DFT results

AgNCO (space group P2₁/m, no. 11)
functional: HSE06+D3
calculated smallest direct gap: 4.649 eV

SnZnSSe (space group R3m, no. 160), 2D slab, 1-layer slab
functional: HSE06@PBE
calculated smallest direct gap: 2.802 eV

α-dimagnesium tricarbide
functional: HSE06
calculated smallest direct gap: 3.535 eV

SnGe₃ (space group C2, no. 5), (100) facet, H-terminated 4.2 Å slab
functional: HISS
calculated smallest direct gap: 2.877 eV

magnesium telluride, (010) thin film, ~14 Å thick, outermost Te replaced by S
functional: LDA
calculated smallest direct gap: 1.644 eV

Bi₂SSe₂ (space group R3m, no. 160), 2D slab, 2-layer stack
functional: rVV10
calculated smallest direct gap: 0.445 eV

yttrium orthotantalate (space group I4₁md, no. 109)
functional: HSE06
calculated smallest direct gap: 5.146 eV
experimental value: YTaO4 (C2/c): optical gap = 5.0 eV (single crystal, absorption edge from Tauc plots of polarized transmittance)

NaAlP₂Se₆ (space group C2, no. 5)
functional: HSE12
calculated smallest direct gap: 3.394 eV

CoI₃ (space group C2/m, no. 12), 2D slab, 3-layer stack
functional: HSE06
calculated smallest direct gap: 1.773 eV
harmonic mean of the directional hole effective masses: 0.430 m_0

In5GaP6 (space group C2)
functional: HSE06
calculated smallest direct gap: 1.517 eV

germanium ditelluride (space group C2/c, no. 15), (001) facet, d_slab = 11.5 Å
functional: HSE06
calculated smallest direct gap: 1.227 eV

silver sesquioxide (space group Fdd2, no. 43), (110) facet, d_slab = 12.1 Å
functional: HSE06
calculated smallest direct gap: 0.952 eV

Sn₂HfF₈ (space group C2/m, no. 12), 2D slab, 2-layer stack
functional: HISS
calculated smallest direct gap: 6.062 eV

Sn₄GeSe₁₀ (space group C2/m, no. 12)
functional: HSE06+D3
calculated smallest direct gap: 1.238 eV

trirutile-type MgBi₂O₆, (001) facet, d_slab = 14.7 Å
functional: PBEsol
remark: doubtful: the gap is so narrow that the bands may be crossed or inverted
calculated smallest direct gap: 0.064 eV
experimental value: bulk MgBi2O6 (trirutile, P42/mnm): band gap = 1.66 eV (powder, UV-Vis diffuse reflectance)

dialuminum triselenide, (110) thin film, ~7 Å thick, outermost Se replaced by S
functional: r2SCAN
calculated smallest direct gap: 3.196 eV

Ga₅P₄Sb (space group Cm, no. 8), (010) facet, d_slab = 7.9 Å
functional: mBEEF
calculated smallest direct gap: 1.730 eV

CaO₄Cl₂ (space group Ccce, no. 68), 2D slab, 1-layer slab
functional: GW (G0W0 from r2SCAN)
remark: doubtful
calculated smallest direct gap: 6.780 eV

Ga₃N₂P (space group Imm2, no. 44)
functional: HSE06
calculated smallest direct gap: 1.085 eV

Zr₄SnSe₁₀ (space group C2/m, no. 12), 2D slab, 1-layer slab
functional: r2SCAN+rVV10
calculated smallest direct gap: 0.954 eV

GaNbO4 (space group I41md), (110) surface, 9.3 Å film
functional: HSE06
calculated smallest direct gap: 4.178 eV

Mg₃Hf₂TiN₆ (space group C2/m, no. 12), (100) facet, d_slab = 6.6 Å
functional: TASK
calculated smallest direct gap: 1.534 eV

Rb₂KAt₃ (space group P3̄m1, no. 164), (112̄0) facet, d_slab = 5.2 Å
functional: r2SCAN
calculated smallest direct gap: 3.769 eV

MgZn₅O₆ (space group C2/m, no. 12), (100) facet, d_slab = 19.1 Å
functional: HSE06
calculated smallest direct gap: 2.722 eV